| compound | space group | case | theory | remark | result | experiment |
|---|---|---|---|---|---|---|
| hexagonal BiCd2 | #191 | with the lattice vectors of In2Bi | DFT-PBE | without LO-TO splitting | top zone-centre optical mode 62 cm⁻¹ | - |
| wurtzite gallium(III) arsenide | - | - | PET-MAD-S 1.6+D3(BJ) (machine-learned potential) | - | mean atomic volume 22.5 Å³/atom | GaAs (F-43m): volume = 22.59 Å³/atom (diffraction) |
| Ni3Si | Pm-3m | +2% biaxial strain in the (001) plane, other dimensions held | GFN1-xTB (tight binding) | without LO-TO splitting | top zone-centre optical mode 147 cm⁻¹ | - |
| monoclinic AlScLa2O6 | #12 | - | DFT-PBEsol | - | harmonic average of the effective mass of holes over crystal directions 1.422 m_e | - |
| rhombohedral TlCuF4 | #166 | - | SevenNet-l3i5 (machine-learned potential) | - | formation energy per atom -1.59 eV/atom | - |
| rhombohedral Tl3SbS3 | #160 | +0.75% uniaxial strain parallel to [11-20] | SevenNet-0 (machine-learned potential) | - | ΔE vs. the undeformed cell 0.011 meV/atom; applied uniaxial stress (σ > 0 for tension) 0.017 GPa | - |
| trigonal HgCd2F6 | #164 | - | DFT (LDA) | - | bulk modulus B 132 GPa | - |
| lead(II) chloride (PbCl2) | - | two-dimensional structure | PBE0@PBE | - | valence band maximum below the vacuum level 8.29 eV | - |
| NaZnCO3F | P-6m2 | at 6 GPa | GW (G₀W₀@PBE) | - | theoretical bandgap 4.93 eV | - |
| trigonal Zn2SrSb2 | #164 | - | DFT (r2SCAN) | - | density of states N(E) averaged over approximately E_F ± 0.2 eV 0.019 states/eV per atom | - |
| cubic CdFe5O8 | #216 | - | SevenNet-l3i5 (machine-learned potential) | - | polycrystalline longitudinal elastic wave velocity v_l 6.244 km s⁻¹; polycrystalline transverse sound velocity 2.807 km s⁻¹; elastic-constant Debye temperature T_D 412.5 K | - |
| trigonal AlGaInSb3 | #156 | +2.4% uniaxial strain parallel to [11-20] | DFT-PBEsol | - | average strain perpendicular to the loading direction -0.683 % | - |
| rock-salt vanadium mononitride | - | - | DFT-PBEsol | - | density of states N(E) averaged over approximately E_F ± 0.2 eV 0.824 states/eV per atom; mean magnitude of the group velocity on the Fermi surface 4.539 10⁵ m/s; shear modulus (VRH average) 176.4 GPa; VRH Young's modulus 452.4 GPa; c11 695.4 GPa; c12 172.1 GPa | shear modulus = 142 GPa (NaCl type), Young's modulus = 380 GPa (cubic, 298 K); VN (Fm-3m): C11 = 533 GPa (film, line-focus acoustic microscopy), C12 = 135 GPa (film, line-focus acoustic microscopy) |
| BaSrAl8 | Cmmm | -0.8% uniaxial strain along [100] | SevenNet-0 (machine-learned potential) | - | mean atomic volume 23.1 Å³/atom | - |
| trigonal Y2Ge2O5 | #164 | - | rVV10 | - | formation energy per atom -2.33 eV/atom | - |
| Mg3Ag4In | R-3m | +0.5% biaxial strain in the (0001) plane | vdW-DF2 | - | density of states N(E) averaged over approximately E_F ± 0.2 eV 0.283 states/eV per atom | - |